PET-OMAD-S (machine-learned potential) gives ScTi6W in P-6m2 (remark: without LO-TO splitting) a highest zone-center phonon of 285 cm⁻¹. PBE gives NiSi2 in Fm-3m (+3.6% uniaxial strain along [001]) (remark: without LO-TO splitting) a highest zone-center phonon of 323 cm⁻¹. LDA predicts that rhombohedral graphite (carbon) (remark: without LO-TO splitting) has a highest zone-center phonon of 1599 cm⁻¹. Measurements on C (diamond, Fd-3m) find a highest zone-centre phonon of 1332.3 cm⁻¹ (Raman). PBE predicts that a two-dimensional crystal of potassium bromide (remark: without LO-TO splitting) has a highest zone-center phonon of 124 cm⁻¹. r2SCAN+rVV10 predicts that ScInN<sub>2</sub> in P4/mmm (remark: without LO-TO splitting) has a highest zone-center phonon of 529 cm⁻¹. MACE-MPA-0 (machine-learned potential) gives barium cuprate in Cmmm (remark: without LO-TO splitting) a highest zone-center phonon of 474 cm⁻¹. AM05 predicts that SnSi<sub>3</sub> in R3m (+0.5% uniaxial strain along [11-20]) (remark: without LO-TO splitting) has a highest zone-center phonon of 470 cm⁻¹. MACE-MPA-0 (machine-learned potential) gives In<sub>2</sub>GaAlSe<sub>6</sub> in R3 (remark: without LO-TO splitting) a highest zone-center phonon of 241 cm⁻¹. SevenNet-l3i5 (machine-learned potential) predicts that InLaNb<sub>2</sub>O<sub>7</sub> in I-4m2 (remark: without LO-TO splitting) has a highest zone-center phonon of 805 cm⁻¹. PET-MAD-S 1.6+D3(BJ) (machine-learned potential) predicts that In<sub>2</sub>Ga<sub>2</sub>SSe<sub>3</sub> in P3m1 (+2% biaxial strain in the (0001) plane) (remark: without LO-TO splitting) has a highest zone-center phonon of 288 cm⁻¹. PET-OMAD-S (machine-learned potential) gives Zn2SSe in P3m1 (remark: without LO-TO splitting) a highest zone-center phonon of 300 cm⁻¹. MACE-MPA-0 (machine-learned potential) gives MgCdIn4O8 in F-43m (remark: without LO-TO splitting) a highest zone-center phonon of 592 cm⁻¹. rigid-ion Morse (force field) gives SnGe2O6 in C2/c (remark: without LO-TO splitting) a highest zone-center phonon of 1026 cm⁻¹. r2SCAN+rVV10 predicts that LiNbO3-type MgTiO3 in R3c (remark: without LO-TO splitting) has a highest zone-center phonon of 800 cm⁻¹. In the lab, MgTiO3 (R-3) shows a highest zone-centre phonon of 714 cm⁻¹ (powder, 293 K, Raman spectroscopy). PET-OMAD-S+D3(BJ) (machine-learned potential) gives In<sub>2</sub>SeS in R3m (remark: without LO-TO splitting) a highest zone-center phonon of 269 cm⁻¹. PET-OMat-S (machine-learned potential) predicts that a two-dimensional crystal of GeBiScTe<sub>4</sub> (remark: without LO-TO splitting) has a highest zone-center phonon of 224 cm⁻¹. EAM (force field) predicts that CoNi<sub>2</sub>Cu in P2/m (remark: without LO-TO splitting) has a highest zone-center phonon of 316 cm⁻¹. PBE gives Ge<sub>3</sub>Si in R3m (remark: without LO-TO splitting) a highest zone-center phonon of 381 cm⁻¹. SevenNet-l3i5 (machine-learned potential) predicts that Zr<sub>2</sub>Au<sub>3</sub>In<sub>3</sub> in Amm2 (remark: without LO-TO splitting) has a highest zone-center phonon of 172 cm⁻¹. PBE predicts that rhombohedral BaTiO3 in R3m (-0.8% biaxial strain in the (10-10) plane) (remark: without LO-TO splitting) has a highest zone-center phonon of 536 cm⁻¹. When unstrained BaTiO3 (R3m) is measured, the highest zone-centre phonon is 522 cm⁻¹ (single crystal, Raman scattering). PBEsol gives CdHgSe<sub>2</sub> in P-4m2 (remark: without LO-TO splitting) a highest zone-center phonon of 181 cm⁻¹. LDA predicts that aluminum tantalate in P-4m2 (remark: without LO-TO splitting) has a highest zone-center phonon of 788 cm⁻¹. PBE+D3 gives Ga4Se3S in P3m1 (remark: without LO-TO splitting) a highest zone-center phonon of 326 cm⁻¹. As measured, Ga4Se3S (alloy, P-6m2) has a highest zone-centre phonon of 324.9 cm⁻¹ (300 K, Raman scattering). PW91 gives InAlO3 in R-3c (remark: without LO-TO splitting) a highest zone-center phonon of 693 cm⁻¹. MACE-MPA-0 (machine-learned potential) predicts that Mg<sub>2</sub>GeO<sub>2</sub>Se<sub>2</sub> in Cm (remark: without LO-TO splitting) has a highest zone-center phonon of 695 cm⁻¹. vdW-DF-cx gives CdCl2-type cobalt chloride (remark: without LO-TO splitting) a highest zone-center phonon of 276 cm⁻¹. PBE predicts that LiBaAs in P-6m2 (remark: without LO-TO splitting) has a highest zone-center phonon of 339 cm⁻¹. LDA gives B1 sodium hydride (+2% biaxial strain in the (001) plane, other dimensions held) (remark: without LO-TO splitting) a highest zone-center phonon of 573 cm⁻¹. In the lab, unstrained NaH (Fm-3m) shows a highest zone-centre phonon of 500.3 cm⁻¹ (powder, zone-centre TO phonon). PBEsol gives gamma''-iron mononitride (remark: without LO-TO splitting) a highest zone-center phonon of 661 cm⁻¹. PBEsol gives SrSnPCl in R3m (remark: without LO-TO splitting) a highest zone-center phonon of 273 cm⁻¹. PBEsol gives InAl<sub>2</sub>AsP<sub>2</sub> in Cm (remark: without LO-TO splitting) a highest zone-center phonon of 435 cm⁻¹. PBE+D3 predicts that Cs2SnI6 in Fm-3m (+0.5% biaxial strain in the (110) plane) (remark: without LO-TO splitting) has a highest zone-center phonon of 144 cm⁻¹.